With MACE-MPA-0 (machine-learned potential), we obtain for a neutral Ru-on-Cu antisite defect in tetragonal RuCuAl4 [I422] (24-atom cell, chemical potentials of the pure elements) an E_form of 0.18 eV. With PBE, we obtain for NaH [Fm-3m] an aggregate compressional wave velocity V_P of 5.915 km s⁻¹, a shear sound speed (polycrystalline) of 3.713 km s⁻¹ and a Debye temperature Θ_D from the average sound velocity of 505.0 K. With r2SCAN, we obtain for a F-on-O substitution (next to 2 Ta and 1 W) in tetragonal WTaO4 [P-42_1m] (substituted fraction x = 1/16) a density of electronic states g(E) within roughly 0.4 eV on either side of the Fermi level of 0.324 states/eV per atom. With PBEsol, we obtain for the (100) surface of tetragonal diplatinum silicide (7.9 Å thick film) a mean nearest-neighbor separation of 2.432 Å, a vertical distance between the film's topmost and bottommost nuclei of 5.984 Å and a smallest interatomic separation of 2.409 Å. Calculations on a two-dimensional structure of rhombohedral MoSeTe [R3m] (2-layer) with PBE+D3(BJ) (remark: doubtful) yield a VBM depth below vacuum of 5.36 eV. Calculations on a two-dimensional structure of aluminum nitride with rSCAN yield an electron affinity (EA) of 2.19 eV. With PBEsol, we obtain for the (110) surface of chalcopyrite AgInS2 [I-42d] (4.1 Å film) an electron affinity (EA) of 4.07 eV. Calculations on a neutral Mn vacancy in C1b MnPtSb (24-atom cell, chemical potentials of the pure elements) with PBE yield an E_form of 0.86 eV. Calculations on the (110) surface of zincblende indium phosphide [F-43m] (12.6 Å thick film) with PBE yield an electron affinity (EA) of 4.19 eV. As measured, it has an electron affinity of 4.4 eV ((110) face, derived from the photoelectric threshold). With PBEsol, we obtain for the (100) surface of orthorhombic HZO [Pmmn] (3.6 Å thick film) an electron affinity (EA) of 2.51 eV. Calculations on a neutral Si-on-Li antisite defect (11-fold site) in rhombohedral Li2Si [R-3m] (24 atoms/cell) with PBEsol yield a density of electronic states g(E) within roughly 0.4 eV on either side of the Fermi level of 0.256 states/eV per atom. With PBEsol, we obtain for monoclinic Fe2Co3 [C2/m] a magnetic moment of 1.93 Bohr magnetons per atom. With HSE06@PBE, we obtain for a two-dimensional structure of monoclinic SnBeS2 [Cm] (2-layer) a calculated energy gap of 2.17 eV. Calculations on a sheet of GeSnSTe [Amm2] (1 layer) with HSE06 yield a calculated minimum vertical band gap of 1.007 eV. With HSE06@PBE, we obtain for a two-dimensional structure of WMoTe2Se2 a calculated energy gap of 1.78 eV. With PBE+D3(BJ), we obtain for a two-dimensional structure of monoclinic VSn4S10 [C2/m] (1 monolayer) a cleavage energy of 0.35 J/m^2. With PBE, we obtain for the (100) surface of monoclinic Co3PdGe4 [C2/m] (11.6 Å thick film) a density of electronic states g(E) within roughly 0.2 eV on either side of the Fermi level of 0.743 states/eV per atom. Calculations on the (100) surface of HfVO4 [P-421m] (7.0 Å film) with PBEsol (remark: doubtful) yield a density of electronic states g(E) within roughly 0.2 eV on either side of the Fermi level of 0.190 states/eV per atom and a largest atomic spin magnetic moment of 1.138 μB. Calculations on the (10-10) surface of Cu2GaAlO4 [P-3m1] (12.6 Å film) with PBEsol yield a calculated energy gap of 0.97 eV. Experimentally, bulk CuAl0.5Ga0.5O2 (alloy, R-3m) has a band gap of 2.84 eV (optical absorption). Calculations on triclinic FeTi2P2Cl2 [P1] with PBEsol (remark: doubtful: a missing or small moment may come from starting with too little spin, or none) yield an a of 3.263 Å, a unit-cell edge length b of 5.766 Å and a cell length c of 6.578 Å. Calculations on the (11-20) surface of LiNbO3-type lithium tantalate (7.7 Å thick film) with PBEsol yield a calculated energy gap of 3.05 eV. Measurements on bulk LiTaO3 (R3c) find a band gap of 4.7 eV. With r2SCAN, we obtain for the (100) surface of tetragonal SrCaTi2O6 [I-42m] (10.9 Å thick film) a γ_surf of 1.10 J/m^2. With PBEsol, we obtain for a neutral Al vacancy (site 2 of 5) in monoclinic Al5P2As3 [Cm] (30 atoms/cell) (remark: doubtful: the moment doesn't fit the electron count, so bands are partly filled on this k-mesh) a total magnetic moment per cell of 0.552 μB and a largest atomic spin magnetic moment of 0.129 μB. With r2SCAN, we obtain for ScIn2N3 [Cmc21] a V/N of 15.2 Å³/atom.